Calculations on rubidium lutetium hafnium oxide (RbLuHfO4) (Pmc2_1, no. 26) with HSEsol yield an atomic volume of 14.0 A^3/atom.
With DFT-r2SCAN, we obtain for Sc7Ni2Te2 (Imm2) (no spin) an atomic volume of 21.5 A^3/atom.
With DFT-r2SCAN, we obtain for iron dioxide (P-1, no. 2) an atomic volume of 8.8 A^3/atom. When FeO2 (P1) is measured, the volume is 14.21 Å³/atom (diffraction).
Calculations on Cs2Cd5Te6 (P-4m2) with r2SCAN+rVV10 yield an atomic volume of 38.3 A^3/atom.
Calculations on CaNi(TeO3)2 (C2/c, no. 15) with r2SCAN+U yield an atomic volume of 16.2 A^3/atom.
Calculations on ordered Rb0.2Li0.8F (Amm2, no. 38) with DFT-PBE yield an atomic volume of 12.2 A^3/atom.
With r2SCAN+U, we obtain for potassium manganese molybdenum oxide (K4MnMo3O12) (P1, no. 1) an atomic volume of 17.7 A^3/atom.
Calculations on cesium thorium fluoride (Cs2ThF6) (I4/mmm, no. 139) with DFT-HSE06 yield an atomic volume of 33.7 A^3/atom.
Calculations on Ce3Ga2B12 (I4/mmm) with DFT-r2SCAN yield an atomic volume of 12.3 A^3/atom.
With DFT-PBE, we obtain for Cs2PrSbSe (C2/m, no. 12) an atomic volume of 50.4 A^3/atom.
With DFT-r2SCAN, we obtain for GaTa(BO3)2 (R-3, no. 148) an atomic volume of 12.3 A^3/atom.
Calculations on potassium manganese palladium chloride (K2MnPdCl6) (P4/m, no. 83) with r2SCAN+U yield an atomic volume of 24.4 A^3/atom.
With DFT-r2SCAN, we obtain for lanthanum rhenium nitride (La5Re2N9) (I4/mmm, no. 139) an atomic volume of 14.8 A^3/atom.
With DFT-r2SCAN, we obtain for iron arsenide (Fe7As) (I4/mmm, no. 139) an atomic volume of 12.0 A^3/atom.
Calculations on ordered Sr0.5Ca0.5F2 (P4/nmm, no. 129) with DFT-r2SCAN yield an atomic volume of 14.3 A^3/atom.
Calculations on Sr3Ca5Ni (P3m1) with DFT-r2SCAN yield an atomic volume of 43.0 A^3/atom.
Calculations on NaIn4Br5 (Cmcm) with r2SCAN+rVV10 yield an atomic volume of 30.9 A^3/atom.
With DFT-r2SCAN, we obtain for ZnSi2P2 (I4_1/amd, no. 141) an atomic volume of 19.2 A^3/atom.
With DFT-r2SCAN, we obtain for scandium tantalum beryllium carbide (ScTa3BeC4) (P3m1, no. 156) an atomic volume of 10.8 A^3/atom.
With DFT-r2SCAN, we obtain for Lu2Pt2Al intermetallic (Immm, no. 71) an atomic volume of 19.8 A^3/atom.
Calculations on rubidium platinum selenide (Rb2Pt3Se4) (Fddd, no. 70) with r2SCAN+rVV10 yield an atomic volume of 26.6 A^3/atom.
Calculations on SnGeSe2 (R-3m) with DFT-PBE yield an atomic volume of 25.2 A^3/atom.
Calculations on lithium lutetium telluride (LiLuTe2) (R-3m, no. 166) with r2SCAN+rVV10 yield an atomic volume of 27.5 A^3/atom.
With DFT-r2SCAN, we obtain for EuSb2O4Cl (P4/mmm) an atomic volume of 16.0 A^3/atom.
Calculations on copper iron fluoride (CuFeF6) (P4_2/n, no. 86) with r2SCAN+U yield an atomic volume of 12.4 A^3/atom.
With DFT-HSE06, we obtain for dibarium titanate (P2_1/c, no. 14) an atomic volume of 17.8 A^3/atom. When it is measured, the volume is 17.61 Å³/atom (diffraction).
Calculations on TiNbS4 (C2/m) with r2SCAN+rVV10 yield an atomic volume of 19.3 A^3/atom.
With DFT-r2SCAN, we obtain for yttrium rhenium boride (YRe4B4) (P4_2/n, no. 86) an atomic volume of 12.8 A^3/atom.
With DFT-r2SCAN, we obtain for beryllium carbonate (P2_13, no. 198) an atomic volume of 15.6 A^3/atom.
Calculations on titanium(IV) fluoride (I4/mmm, no. 139) with r2SCAN+U yield an atomic volume of 12.2 A^3/atom.
Calculations on LaNi2H7 (Amm2) with DFT-PBEsol yield an atomic volume of 7.5 A^3/atom.
With DFT-r2SCAN, we obtain for TlCr3Se5 (C2/m) an atomic volume of 22.4 A^3/atom.